Simulation summary

We ran r²SCAN on Ta2Al3 in P4/m and found that its phonon-limited resistivity at 300 K is 24.6 μΩ cm.

We ran PBEsol on Fr1 Lu1 Te2 in P6₃/mmc and found that its elastic constant C13 is 19.81 GPa, its elastic constant C33 is 61.70 GPa, its elastic constant C44 is 20.28 GPa, its Poisson's ratio (Hill average) is 0.256, its longitudinal speed of sound in a polycrystal is 2.733 km/s and its transverse speed of sound in a polycrystal is 1.566 km/s.

In experiments on ZrS2 (C6 (CdI2 type), P-3m1), the electron mobility is 4.3 cm²/(V s) (single crystal, 1.1e+18 carriers per cm³, in the basal plane, 298 K, Hall mobility, n-type). When zirconium(IV) sulfide in R3̄m is calculated with PBEsol on HSE06 bands + spin-orbit coupling, the electron mobility at 300 K (mean over directions) is 38.81 cm²/(V s), the electron mobility at 300 K (in the basal plane) is 47.30 cm²/(V s), the electron mobility at 300 K (along c) is 21.83 cm²/(V s), the electron mobility at 300 K (in the strained plane, on average) is 47.30 cm²/(V s), the electron mobility at 300 K (normal to the strained plane) is 21.83 cm²/(V s) and the hole mobility at 300 K (mean over directions) is 23.22 cm²/(V s).

When Pb3MgSe2Te2 in R3m is calculated with PET-MAD-S 1.6 (machine-learned potential), the bulk modulus is 43 GPa.

When trigonal selenium in P3₁21 (ε_[0001] = +3%, uniaxial) is calculated with r2SCAN+D3(BJ), the mean transverse strain is -2.081 %.

When Al8 Ni1 Zr2 in P4/mmm is calculated with HSEsol, the density of states within about 0.4 eV of the Fermi level is 0.307 states/eV per atom.

We ran PET-OMat-S (machine-learned potential) on C1 Ge2 Pb1 Si2 in P3m1 ((112̄0) biaxial strain, ε = +1%) and found that its lowest optical phonon at the zone centre (negative if imaginary) is 55.91 cm⁻¹.

When Ni1 Ti1 in P2₁/m ([100], [010] shear strain component = +2.4%) is calculated with PET-OMat-S (machine-learned potential), the lowest optical phonon at the zone centre (negative if imaginary) is 147.4 cm⁻¹.

Experiment gives unstrained HfO2 (P21/c) a highest zone-centre phonon of 773 cm⁻¹ (Raman scattering). We ran r²SCAN on cotunnite hafnium dioxide ((001) biaxial strain, ε = +2.4%) (remark: without LO-TO splitting) and found that its highest zone-center phonon frequency is 697 cm-1.

We ran MACE-MPA-0 (machine-learned potential) on C2 Si1 Ti1 in P4̄m2 (ε_[001] = +2%, uniaxial) and found that its energy relative to the unstrained cell is 1.771 meV/atom and its uniaxial stress, positive in tension is 2.311 GPa.

When Cu3 Ir2 Pt1 in P6̄m2 is calculated with PBEsol+SOC, the density of states within about 0.2 eV of the Fermi level is 1.005 states/eV per atom.

We ran MACE-MPA-0 (machine-learned potential) on Cs2V2TeSSe4 in P1 and found that its shear modulus (Hill average) is 4.65 GPa, its Young's modulus (Hill average) is 12.03 GPa, its highest zone-centre vibration of the computed cell is 365.6 cm⁻¹, its energy of mixing from CsVSSe2 and CsVTeSe2 in the P-1 structure is 2.066 meV/atom, its Poisson's ratio (Hill average) is 0.294 and its longitudinal speed of sound in a polycrystal is 1.962 km/s.

We ran PBEsol on Sn4CGe3 in Amm2 and found that its volume is 25.3 Å³/atom.

When Ir1 Ni1 Pt1 Ti1 in Pmmm is calculated with PBEsol+DMFT, the largest lasting moment of a d shell in the paramagnet is 0.179 μB, the largest instantaneous moment of a d shell is 1.565 μB and the mass enhancement of the quasiparticles is 1.329.

We ran WC on Cu2 Mg3 Sn1 in P4/mmm and found that its density of states within about 0.2 eV of the Fermi level is 0.321 states/eV per atom.

We ran HSE12+SOC on Al1 As2 Ga5 N4 in P3m1 and found that its calculated band gap is 0.00 eV.